First-principles data

We ran vdW-DF2 on L12 YPt3 (Pm-3m, no. 221) and found that its heat of formation is -1.09 eV/atom. In experiments on YPt3 (Pm-3m), the formation enthalpy is -348 kJ/mol, or -0.901 eV per atom (give or take 0.021, by direct synthesis calorimetry).

We ran r²SCAN-L on BaGa4Se7 (Pc, no. 7) and found that its atomic volume is 27.1 Å^3/atom. When BaGa4Se7 (Pc) is measured, the volume is 26.01 Å³/atom (93 K, diffraction).

When α-MnS is calculated with vdW-DF3-opt2, the μ_spin(Mn) is 4.02 μB. Experiment gives MnS (Fm-3m) an ordered moment of 5 μB (α, for Mn, 4.2 K).

We ran r²SCANh on orthorhombic OsB2 (Pmmn) and found that its single-crystal elastic constant C33 is 809 GPa, its single-crystal elastic constant C44 is 200 GPa and its single-crystal elastic constant C66 is 214 GPa.